C38-type manganese aluminum germanide, double counting: fixed, kelvin: 600 by r2SCAN+DMFT at 600 K with a fixed double counting, paramagnetic -> paramagnet's gap by DMFT 0.0 eV; vs measured: MnAlGe (P4/nmm): band gap 0 eV (metallic, no gap)
CoFeSi [Pnma, orthorhombic], double counting: fixed, kelvin: 600 by r2SCAN+DMFT at 600 K with a fixed double counting, paramagnetic -> paramagnet's gap by DMFT 0.0 eV, paramagnet's largest lasting local moment along one axis by DMFT 0.77 μB, largest instantaneous local moment along one axis by DMFT 1.84 μB
MnFeAl [P4/nmm], double counting: fixed, kelvin: 600 by r2SCAN+DMFT at 600 K with a fixed double counting, paramagnetic -> paramagnet's gap by DMFT 0.0 eV, paramagnet's largest lasting local moment along one axis by DMFT 1.64 μB, largest instantaneous local moment along one axis by DMFT 2.61 μB
CoPt₂ [I4/mmm, tetragonal], double counting: fixed, kelvin: 600 by r2SCAN+DMFT at 600 K with a fixed double counting, paramagnetic -> paramagnet's gap by DMFT 0.0 eV
CuNi₃ [I4/mmm, tetragonal], double counting: fixed, kelvin: 600 by r2SCAN+DMFT at 600 K with a fixed double counting, paramagnetic -> paramagnet's gap by DMFT 0.0 eV
ZrMnGe2 [Pbam], u: 6.3, j: 0.95, double counting: fixed, kelvin: 600 by r2SCAN+DMFT at 600 K with U = 6.3 eV, J = 0.95 eV and a fixed double counting, paramagnetic -> paramagnet's gap by DMFT 0.0 eV, paramagnet's largest lasting local moment along one axis by DMFT 2.66 μB, largest instantaneous local moment along one axis by DMFT 3.10 μB